B32 LiIn by HSEsol -> Debye temperature 259 K
rock-salt NaCl (Fm-3m) by HSEsol -> Debye temperature 318 K; vs observed: Debye temperature = 320 K (calorimetric, limit T to 0 K)
hcp Sc (P63/mmc) by PBE0 -> Debye temperature 431 K; vs observed: Debye temperature = 359 K (low temperature)
DyCuGe (P6_3mc) by DFT-HSE06 -> Debye temperature 328 K
zinc-blende GaP (F-43m) by HSE06+D3 -> Debye temperature 457 K; vs observed: Debye temperature = 446 K (sphalerite)
gamma′-Ni3Al by HSE06+D3 -> Debye temperature 546 K; vs observed: Debye temperature = 462 K (from elastic constants, from measured elastic constants)
FeSi2 (Cmce) by B3LYP -> Debye temperature 735 K; vs observed: Debye temperature = 630 K (0 K, calorimetric, heat capacity)
YbB6 (Pm-3m) by DFT-HSE06 -> Debye temperature 632 K; vs observed: Debye temperature = 265 K (298 K, from elastic constants, derived from measured elastic constants)
BaMn2As2 (I4/mmm) by HSE06+D3 -> Debye temperature 281 K; vs observed: Debye temperature = 246 K (tetragonal ThCr2Si2-type, calorimetric, low-temperature heat capacity)
fcc Ni by r2SCANh -> Debye temperature 514 K; vs observed: Debye temperature = 375 K (coarse-grained)
orthorhombic FeSe2 by HSEsol -> Debye temperature 499 K; vs observed: Debye temperature = 366 K (calorimetric, near 0 K, from T^3 law)
ZrSiS (P4/nmm) by HSEsol -> Debye temperature 593 K
CsCl-type CsBr (Pm-3m) by HSEsol -> Debye temperature 142 K; vs observed: Debye temperature = 148 K
zinc-blende BP (F-43m) by DFT-HSE06 -> Debye temperature 1103 K; vs observed: Debye temperature = 985 K
α-NbO2 (I4_1/a) by DFT-HSE06 -> Debye temperature 602 K; vs observed: Debye temperature = 597 K (from elastic constants, from low-temperature ultrasonic elastic constants)
rock-salt NiO by B3LYP -> Debye temperature 614 K; vs observed: Debye temperature = 595 K (single crystal, calorimetric, low-temperature specific heat)
pyrite-type PtAs2 by HSEsol -> Debye temperature 403 K; vs observed: Debye temperature = 325 K (approximate)
SrAuSi3 (I4mm) by B3LYP -> Debye temperature 304 K; vs observed: Debye temperature = 410 K (BaNiSn3 type, polycrystal, calorimetric, specific heat)
L12 ZrRh3 by HSEsol -> Debye temperature 482 K; vs observed: Debye temperature = 436 K (calorimetric)
Co2Al5 (P6_3/mmc) by r2SCAN0 (remark: perhaps far from converged in the k-mesh) -> Debye temperature 630 K; vs observed: Debye temperature = 601 K (single crystal, calorimetric, relaxation calorimetry)
Yb2Ni12P7 (P-6) by PBE0 -> Debye temperature 373 K
half-Heusler TiCoSb (F-43m) by r2SCAN0 -> Debye temperature 408 K; vs observed: Debye temperature = 416 K (polycrystal, from elastic constants, from speeds of sound)
YNi2B2C (I4/mmm) by B3LYP -> Debye temperature 511 K; vs observed: Debye temperature = 490 K (calorimetric, specific heat)
rock-salt AgCl (Fm-3m) by HSEsol -> Debye temperature 158 K; vs observed: Debye temperature = 180 K (calorimetric, fit at T near theta/2)
AlSb (F-43m) by r2SCAN0 -> Debye temperature 309 K; vs observed: Debye temperature = 292 K (zincblende, 300 K)
hexagonal ReB2 by PBE0 -> Debye temperature 765 K; vs observed: Debye temperature = 731 K (hexagonal ReB2 type, 295 K, from elastic constants, resonant ultrasound spectroscopy)
zinc-blende AlP (F-43m) by HSEsol -> Debye temperature 560 K; vs observed: Debye temperature = 687 K (300 K)
AuIn2 (Fm-3m) by r2SCANh -> Debye temperature 174 K; vs observed: Debye temperature = 187 K (CaF2 type, calorimetric, from 1.4-4.2 K heat capacity, low-temperature calorimetry)
Mo (Im-3m) by r2SCANh -> Debye temperature 489 K; vs observed: Debye temperature = 450 K (bcc)
α-La2S3 by r2SCANh -> Debye temperature 304 K; vs observed: Debye temperature = 317 K (α)
LiAlO2 (P41212) by B3LYP -> Debye temperature 719 K; vs observed: LiAlO2 (phase not stated): Debye temperature = 676 K (calorimetric, low-temperature heat capacity)
LuCoC2 (Amm2) by HSE06+D3 -> Debye temperature 514 K; vs observed: Debye temperature = 444 K (orthorhombic CeNiC2-type, calorimetric, low temperature specific heat)